DFT results

formula; space group; case; observed; functional; result
CdTe (cadmium telluride); -; -; band gap 1.59 eV (single crystal, 0 K, band-edge photoluminescence); RS-DDH; theoretical lowest direct bandgap 1.305 eV
Ga5P3AsSb; R3m; -; -; r2SCAN0; theoretical lowest direct bandgap 1.409 eV
MgCd2HgS4; Pm; -1.2% uniaxial strain along [001]; -; DD-RSH-CAM; theoretical lowest direct bandgap 2.697 eV
In4Al3NP6; R3m; -; -; HISS; "theoretical lowest direct bandgap 0.811 eV; hole conductivity effective mass (directional harmonic mean) 0.309 m0"
AlVO4 (aluminum vanadate); F-43m; -; -; GW (G₀W₀@PBE); theoretical lowest direct bandgap 6.773 eV
SrLu2S2H4; I4/mmm; uniaxial [100] strain of +1%, laterally clamped; -; r2SCAN0; theoretical lowest direct bandgap 3.648 eV
CaIn2TiO6; R3; -; -; LDA+U; theoretical lowest direct bandgap 2.761 eV
Ba4Te3O; Pm-3m; -; -; evGW@r2SCAN; theoretical lowest direct bandgap 1.708 eV
cubic antiperovskite Mg3NSb; -; at p = 4 GPa; Mg3NSb (Pm-3m): smallest direct gap 1.3 eV (film, 295 K, optical absorption onset); HSE06; theoretical lowest direct bandgap 1.540 eV
CdS (cadmium sulfide); R3m; biaxial ε∥ = +0.75%, (0001) plane; unstrained CdS (P63mc): band gap 2.45 eV (298 K); DD-RSH-CAM; theoretical lowest direct bandgap 2.638 eV
MgGa2SiN4; Pmm2; on the lattice of MgGa2GeN4; -; TASK; theoretical lowest direct bandgap 2.573 eV
GaBP2; P-4m2; at p = 8 GPa; -; r2SCAN; theoretical lowest direct bandgap 0.848 eV